First-principles data

We ran HSE06 on ordered Sc0.5Al0.5N (P4/mmm, #123) (+0.8% biaxial strain parallel to (100)) and found that its calculated direct band gap is 1.802 eV.
When CsCdF3 (caesium cadmium fluoride) (Pm-3m, #221) (in the CsMgF3 lattice) is calculated with LDA, the calculated direct band gap is 5.998 eV.
We ran PBE on GaAlBN3 (P3m1, #156) (under an applied pressure of 7.5 GPa) and found that its calculated direct band gap is 3.559 eV.
We ran r2SCAN+rVV10 on ordered PbS0.5Se0.5 (Amm2, #38) and found that its calculated direct band gap is 1.222 eV. As measured, PbS0.5Se0.5 (alloy, Fm-3m) has a band gap of 0.33 eV (300 K).
When ordered Sr0.5Ca0.5HfO3 (P4/mmm, #123) is calculated with SCAN, the calculated direct band gap is 4.547 eV.
When cubic double perovskite Cs2AgInI6 is calculated with HSE06, the calculated direct band gap is 0.190 eV.
When ordered Mg0.5Zn0.5O (R-3m, #166) is calculated with LDA, the calculated direct band gap is 2.849 eV. As measured, Mg0.5Zn0.5O (alloy, P63mc) has a band gap of 4.5 eV (film).
When KScZr2O6 (Amm2, #38) is calculated with LAK, the calculated direct band gap is 4.230 eV.
We ran HSE06@PBE on ordered Hf0.5Zr0.5S2 (Pmmn, #59) and found that its calculated direct band gap is 1.814 eV.
When Zn2NCl (P3m1, #156) (+3% biaxial strain parallel to (0001)) is calculated with HSE06, the calculated direct band gap is 1.168 eV. When unstrained Zn2NCl (Pna21) is measured, the band gap is 3.21 eV.
We ran SCAN on ordered TlCl0.5I0.5 (Amm2, #38) and found that its calculated direct band gap is 1.880 eV.
We ran HSE06 on brookite (titanium(IV) oxide) and found that its calculated direct band gap is 3.832 eV. Measurements on it find a band gap of 3.2 eV (brookite, approximate).
When ordered Sn0.5Si0.5O2 (Cmmm, #65) is calculated with HSE06@PBE, the calculated direct band gap is 3.661 eV.
When Ag6GeCrS8 (Pm, #6) (+2% biaxial strain parallel to (010)) is calculated with HSE06, the calculated direct band gap is 0.922 eV.
When SiO2 (silicon(IV) oxide) (C2221, #20) ([001] axis strained uniaxially by +2%) is calculated with HSE06@PBE, the calculated direct band gap is 7.479 eV. As measured, unstrained SiO2 (P42/mnm) has an optical gap of 8.75 eV (single crystal, 290 K, optical absorption threshold).
We ran HSE06@PBE on ZrSiC2 (R3m, #160) (+3.6% biaxial strain parallel to (0001)) and found that its calculated direct band gap is 1.996 eV.